First-principles data

At the DFT (PBEsol) level, CuAgHgSiTe4 in I-4 shows a volume of 29 Å³ per atom.

According to hybrid DFT (HSE06), Fe4AlGa3Ge4 in I4mm has a volume of 14 Å³ per atom.

At the DFT (PBEsol) level, SnMgPb2Se4 in P2/m (under uniaxial strain of +0.75% in the [010] direction) shows a volume of 26 Å³ per atom.

According to SCAN+rVV10, Al3GaAsSb3 in P3m1 has a volume of 28 Å³ per atom.

At the DFT (r2SCAN) level, Mg3BeTe4 in Cm shows a volume of 31 Å³ per atom.

At the optB88-vdW level, AuKNaAs in Ama2 shows a volume of 26 Å³ per atom.

At the AM05 level, Hg2Mg2Se3Te in P3m1 (under biaxial strain of +2% in the (0001) plane) shows a volume of 30 Å³ per atom.

As measured, HgS (F-43m) has a volume of 25.05 Å³/atom (diffraction). At the WC level, β-mercury sulfide in F-43m shows a volume of 25 Å³ per atom.

At the DFT (PBEsol) level, PtAl in P4/nmm shows a volume of 15 Å³ per atom.

According to SOGGA, GaAl2InSc2N6 in Pm has a volume of 10 Å³ per atom.

According to hybrid DFT (HSE06), Sr2NH (strontium nitride hydride) in P-3m1 has a volume of 20 Å³ per atom.

At the DFT (r2SCAN) level, MoW in Amm2 shows a volume of 16 Å³ per atom.

According to TPSS, Tl2H2IBr3 in Fmm2 has a volume of 32 Å³ per atom.

At the optB88-vdW level, GaCuNi2 in P4/mmm shows a volume of 12 Å³ per atom.

At the DFT-LDA level, InCd2CuSe4 in Cm shows a volume of 25 Å³ per atom.

At the r2SCAN+D3(BJ) level, CsRbLi2S2 in P4mm shows a volume of 24 Å³ per atom.

At the DFT (PBEsol) level, PdLi2H6 in Fm-3m shows a volume of 8 Å³ per atom.

When unstrained SnAu5 (R32) is measured, the volume is 17.88 Å³/atom (diffraction). According to hybrid DFT (HSE06), SnAu5 in R32 (under uniaxial strain of +0.75% in the [0001] direction) has a volume of 18 Å³ per atom.

According to HSE12s, GeSiC in P3m1 (at a pressure of 12 GPa) has a volume of 13 Å³ per atom.

At the DFT (PBEsol) level, Pt2AgAu5 in I4/mmm shows a volume of 16 Å³ per atom.

According to r2SCAN+D4, SrMgAu5 in I-4m2 has a volume of 20 Å³ per atom.

At the vdW-DF2 level, IrLiSSe in R3m shows a volume of 23 Å³ per atom.

According to PET-OMAD-S (machine-learned potential), WPbO3 in Pm-3m has a volume of 13 Å³ per atom.

According to hybrid DFT (HSE06), NaRb2CsF4 in Imm2 has a volume of 22 Å³ per atom.